{"formula": "B8 MgTe", "xc": "DFT-r2SCAN", "mean atomic volume [Å³ per atom]": 26.3, "experimental value": "MgTe (P63mc): volume 32.42 Å³/atom (diffraction)"}
{"formula": "MgSiTe₃", "sg": "P-1", "xc": "DFT-PBEsol", "mean atomic volume [Å³ per atom]": 28.0}
{"formula": "tungsten molybdenum germanide (W₂MoGe)", "sg": "P4/nmm", "xc": "DFT-r2SCAN", "mean atomic volume [Å³ per atom]": 15.5}
{"formula": "Pa₃AsN₄", "sg": "R-3m", "xc": "DFT-r2SCAN", "mean atomic volume [Å³ per atom]": 16.2}
{"formula": "SnIr₂Te₂S", "sg": "Pc", "xc": "r2SCAN+rVV10", "mean atomic volume [Å³ per atom]": 20.5}
{"formula": "In₃SbO₇", "sg": "P-1", "xc": "DFT-r2SCAN", "mean atomic volume [Å³ per atom]": 12.2}
{"formula": "K2SrTaO4F", "sg": "Pnma", "xc": "DFT-r2SCAN", "mean atomic volume [Å³ per atom]": 18.8}
{"formula": "Mg4SnGe11Se24", "sg": "P2", "xc": "r2SCAN+rVV10", "mean atomic volume [Å³ per atom]": 24.7}